Simulation summary

monoclinic SrTeO$_{4}$ (No. 14); r²SCAN+rVV10; shear modulus of elasticity 32 GPa; E 80 GPa
tetragonal Sb$_{2}$O(SO$_{4}$)$_{2}$ (No. 92); r²SCAN; shear modulus of elasticity 17 GPa; E 39 GPa
CuNbTe2 (P21/m); r²SCAN; shear modulus of elasticity 40 GPa; E 101 GPa
tetragonal Co$_{7}$Al$_{3}$ (No. 123); r²SCAN; shear modulus of elasticity 121 GPa; E 299 GPa
D019 Fe$_{3}$Sn; r²SCAN; shear modulus of elasticity 51 GPa; E 134 GPa
monoclinic NaPO$_{3}$ (No. 14); r²SCAN; shear modulus of elasticity 23 GPa; E 59 GPa
PdSnSe3 (C2/m); r²SCAN+rVV10; shear modulus of elasticity 13 GPa; E 33 GPa
orthorhombic Ti$_{2}$VO$_{5}$ (No. 63); r²SCAN+U; shear modulus of elasticity 74 GPa; E 197 GPa
BaSi6N8 (Imm2); r²SCAN; shear modulus of elasticity 115 GPa; E 282 GPa
monoclinic K$_{2}$Cu$_{2}$ThS$_{4}$ (No. 12); r²SCAN+rVV10; shear modulus of elasticity 23 GPa; E 59 GPa
triclinic GdWO$_{4}$Br (No. 2); r²SCAN+U; shear modulus of elasticity 20 GPa; E 53 GPa
PdCu4 (P42/m); r²SCAN; shear modulus of elasticity 52 GPa; E 142 GPa
orthorhombic Na$_{2}$GeP$_{2}$ (No. 72); r²SCAN+rVV10; shear modulus of elasticity 12 GPa; E 32 GPa
SrCoGe2O6 (C2/c); r²SCAN+U; shear modulus of elasticity 51 GPa; E 133 GPa
monoclinic Ta$_{4}$Ga$_{2}$C (No. 12); r²SCAN; shear modulus of elasticity 106 GPa; E 270 GPa
D019 Ti$_{3}$Al; r²SCAN; shear modulus of elasticity 65 GPa; E 165 GPa [expt.: shear modulus = 59 GPa, Young's modulus = 144.7 GPa]
orthorhombic ZrRuCu (No. 63); r²SCAN; shear modulus of elasticity 52 GPa; E 142 GPa
monoclinic GaSiO$_{3}$ (No. 15); r²SCAN+rVV10; shear modulus of elasticity 65 GPa; E 168 GPa
rhombohedral Er$_{2}$NiS (No. 166); r²SCAN; shear modulus of elasticity 36 GPa; E 95 GPa
orthorhombic Ti$_{2}$AlSi$_{3}$ (No. 38); r²SCAN+rVV10; shear modulus of elasticity 110 GPa; E 260 GPa
triclinic NiAlMo$_{2}$O$_{8}$ (No. 1); r²SCAN+U; shear modulus of elasticity 84 GPa; E 222 GPa
orthorhombic Sc$_{4}$BiS$_{2}$ (No. 63); r²SCAN; shear modulus of elasticity 45 GPa; E 115 GPa
tetragonal ZrTa$_{2}$N (No. 129); r²SCAN; shear modulus of elasticity 82 GPa; E 219 GPa
MnP-type PdSi (Pnma); r²SCAN; shear modulus of elasticity 67 GPa; E 176 GPa